Formula, Symmetry, Case, Theory, Cell volume per atom [Å³/atom], experimental value
B32 LiGa, -, -, r2SCAN, 14.9, volume = 14.67 Å³/atom (diffraction)
B2 iron rhodium, -, -, SCAN, 13.1, volume = 13.41 Å³/atom (diffraction)
Si5GeN8, "Pm, #6", (001) in-plane biaxial strain of +4.5%, MACE-MPA-0 (machine-learned potential), 11.5, -
AgGaO2, R3m, -, PET-OMat-S (machine-learned potential), 12.1, "AgGaO2 (Pna21): volume = 13.59 Å³/atom (293 K, diffraction)"
La3Ir8Ni, "P63/mmc, #194", -, PBE, 18.4, -
LuYTa2O8, "P2, #3", -, SevenNet-l3i5 (machine-learned potential), 12.6, -
cadmium gallium oxide spinel, -, -, PW91, 11.9, -
alpha-tungsten monoboride, "I41/amd, #141", (001) in-plane biaxial strain of +1.6%, PBEsol, 10.5, unstrained WB (I41/amd): volume = 10.27 Å³/atom (diffraction)
Si7Ge3Sn4, "R3m, #160", at a pressure of 1.5 GPa, r2SCAN, 24.0, -
ScGe2SbTe5, "P3m1, #156", -, rev-vdW-DF2, 29.2, -
BC2N, Pmm2, -, PET-OMat-S (machine-learned potential), 5.9, -
GaAlSb2, "P3m1, #156", -, MACE-MPA-0 (machine-learned potential), 29.9, -
In3AlO6, R3, -, LDA, 11.3, -
CoPt4Al7, P2/m, at 4 GPa, r2SCAN, 16.4, -
PtIrGeSi, "Pm, #6", -, PBEsol, 15.1, -
ZrWO5, "I4mm, #107", -, PET-OMat-S (machine-learned potential), 20.1, -